{"formula": "Zr₅FeAu₂", "sg": "I4/mcm", "xc": "r2SCAN meta-GGA", "volume [Å³ per atom]": 20.0}
{"formula": "spinel Dy₂MgS₄", "experiment": "Dy2MgS4 (monoclinic): band gap 2.38 eV (single crystal)", "xc": "HSE06 hybrid DFT", "remark": "4f levels left out", "calculated band gap Eg [eV]": 2.70}
{"formula": "ZrAsF", "sg": "P2", "xc": "r²SCAN+rVV10", "volumetric mass density [g/cm^3]": 6.06, "decomposition energy (negative if stable) [meV atom⁻¹]": 96, "atomization energy per atom [eV atom⁻¹]": 5.62, "electronic density of states at the Fermi level N(EF) [per eV per atom]": 0.18}
{"formula": "CuFeO₂", "sg": "R3̄", "experiment": "CuFeO2 (R-3m): volume 11.41 Å³/atom (diffraction)", "xc": "r²SCAN+U", "volume [Å³ per atom]": 15.3}
{"formula": "Cs2CaSe2", "sg": "Ibam", "xc": "HSEsol", "net magnetic moment μ [μB per atom]": 0.00}
{"formula": "BiCu₄O₄", "sg": "P1", "xc": "r²SCAN+rVV10", "formation energy [eV atom⁻¹]": -0.76}
{"formula": "LaZnO2", "sg": "P4/mmm", "xc": "r2SCAN meta-GGA", "volume [Å³ per atom]": 13.9}
{"formula": "Li2CoN", "sg": "P-3m1", "xc": "r2SCAN meta-GGA", "highest magnetic moment on any atom [μB]": 1.47, "volume magnetization μ0M [T]": 0.00, "magnetic energy difference ΔE = E_other − EFM (lowest-energy other order) [meV per magnetic atom]": -234}